DFT results

With SevenNet-0+D3(BJ) (machine-learned potential), we obtain for AsOCl (P4/nmm, tetragonal) an energy of formation of -0.91 eV/atom.
With DFT (PBEsol), we obtain for Al<sub>2</sub>Ga<sub>5</sub>SbAs<sub>6</sub> (R3m, rhombohedral) a volume of 23.5 Å³/atom.
With DFT-LDA, we obtain for Al<sub>3</sub>TaCo<sub>2</sub> (Cmmm, orthorhombic) a density of states within about 0.2 eV of the Fermi level of 0.697 states/eV per atom.
With DFT (PBEsol), we obtain for CrV<sub>2</sub>W (P4mm, tetragonal) a volume of 13.1 Å³/atom.
With HSE03+SOC, we obtain for Cu4ZnGe2 (P4/mmm) a calculated band gap of 0.00 eV.
In experiments on unstrained AuV3 (Pm-3m), the volume is 15.57 Å³/atom (diffraction). With OFR2, we obtain for A15 AuV<sub>3</sub> (biaxially strained by +2.4% in the (001) plane) a volume of 14.5 Å³/atom.
Calculations on W<sub>4</sub>Ti<sub>2</sub>CN<sub>5</sub> (P3m1, trigonal) with rev-vdW-DF2 (remark: doubtful: it includes the strain energy of another functional's geometry) yield an energy of formation of -0.75 eV/atom.
With CHGNet 0.3.0 (machine-learned potential), we obtain for CoNiCuSn2 (P3m1) (+2% biaxial strain in the (11-20) plane) a lowest optical phonon at the zone centre (negative if imaginary) of 66.21 cm⁻¹.
With r2SCAN+D3(BJ)-ATM, we obtain for Sr2Ca2Zn2Bi3As (Cm) an energy of formation of -0.93 eV/atom.
Calculations on Sc3HfTa2P6 (C2/m) with N12 yield an energy of formation of -1.23 eV/atom.
Calculations on CuC<sub>4</sub>N<sub>2</sub>H<sub>4</sub>Cl<sub>2</sub> (C2/m, monoclinic) (pressure: 1.5 GPa) with r2SCAN+D3(BJ) (remark: without LO-TO splitting) yield a top optical phonon of 3252 cm-1.
Calculations on TiSi<sub>4</sub>C<sub>5</sub> (I-4, tetragonal) with GFN1-xTB (tight binding) yield a lowest optical phonon at the zone centre (negative if imaginary) of 217.0 cm⁻¹.